First-principles data

Na2MnHf2Se6 (C2/m) by r2SCAN+rVV10 → mean electron effective mass 0.75 m_e
Y2ZrNbN4 (P2/m) by r²SCAN → formation energy -1.76 eV/atom
Cs3Eu2I2Br5 (I4/mmm) by r2SCAN+rVV10 shifted to the HSE06 gap → refractive index at long wavelengths 1.70, electronic permittivity 2.89, refractive index at 589 nm 1.74, birefringence at long wavelengths 0.006, birefringence at 589 nm 0.003, Abbe number 23
KIrZnH6 (P312) by r²SCAN → bulk modulus 41 GPa
YSc12Zr5 (C2/m) by r²SCAN → mean Bader basin volume (Y) 21.1 Å³, mean Bader basin volume (Sc) 20.5 Å³, mean Bader basin volume (Zr) 35.9 Å³
anti-NiAs-type niobium mononitride by HSE → theoretical band gap 0.00 eV; vs expt.: NbN (Fm-3m): band gap 0 eV (a metal, no gap)
GeF3 (R-3) by r2SCAN shifted to the HSE06 gap → refractive index at long wavelengths 1.60, electronic permittivity 2.56, refractive index at 589 nm 1.62, birefringence at long wavelengths 0.008, birefringence at 589 nm 0.008, Abbe number 38
ordered Sr0.5Ca1.5Sn (Pmc21) by r²SCAN → mean Bader charge (Sr) 1.32 e, mean Bader charge (Ca) 1.32 e, mean Bader charge (Sn) -2.64 e